First-principles data

alpha-PbCsBr<sub>3</sub>; r2SCAN; average electron effective mass: 0.23 m0
PbGeSi2O8 (space group P3m1); MACE-MPA-0 (machine-learned potential) (remark: without LO-TO splitting); highest Γ-point phonon frequency: 1096 1/cm
PdCoFe<sub>2</sub> (space group P-6m2, No. 187); PBEsol; volume per atom: 12.1 A^3/atom
Hf<sub>3</sub>S<sub>4</sub>Se<sub>2</sub> (space group Cm, No. 8), (010)-plane biaxial strain: +0.5%; PBE+D3(BJ); lattice constant a: 13.42 angstrom; lattice constant b: 3.635 angstrom; lattice parameter c: 8.658 angstrom; theoretical density: 6.689 g cm⁻³; average nearest-neighbor distance ⟨d<sub>NN</sub>⟩: 2.560 angstrom; distance from sulfur to the closest atom in its first coordination shell: 2.527 angstrom
NbTiS<sub>3</sub>Se (space group P3m1, No. 156); LDA (remark: doubtful: it includes the strain energy of another functional's geometry); ΔH<sub>f</sub>: -1.20 eV per atom
YSc3AlInN6 (space group Pmm2), +0.8% uniaxial strain along [100]; PBEsol; average electron effective mass: 0.35 m0
Ge3Si (space group P3m1); HSE06; theoretical E<sub>g</sub>^dir: 0.865 eV
ReMoTe<sub>4</sub> (space group P-6m2, No. 187); rev-vdW-DF2; density of states within about 0.2 eV of the Fermi energy: 0.666 states/eV per atom
BN (space group Fmm2, No. 42), (010)-plane biaxial strain: -1.2%; GFN1-xTB (tight binding); lowest Γ-point phonon frequency excluding acoustic modes (imaginary reported as negative): 619.4 1/cm
AlGa<sub>2</sub>As<sub>3</sub> (space group P3m1, No. 156); rVV10; volume per atom: 24.1 A^3/atom
ZrCl<sub>4</sub> (space group P2/c, No. 13); LDA; volume per atom: 25.0 A^3/atom [expt.: volume 27.82 Å³/atom (diffraction)]
β-MnB; PBEsol; net magnetic moment μ: 0.89 μB per atom [expt.: saturation moment per atom 0.96 μB]
alpha-quartz BeF2 (space group P3121); HSE06@PBE; theoretical band gap E<sub>g</sub>: 10.70 eV
Al4P3N (space group P-43m); PBE; average electron effective mass: 0.21 m0
ordered CaHf<sub>0.5</sub>Zr<sub>0.5</sub>O<sub>3</sub> (space group Fm-3m, No. 225); SCAN; theoretical band gap E<sub>g</sub>: 4.03 eV
delafossite CuInO2 (space group R-3m); PBE; volume per atom: 14.3 A^3/atom [expt.: volume 13.60 Å³/atom (diffraction)]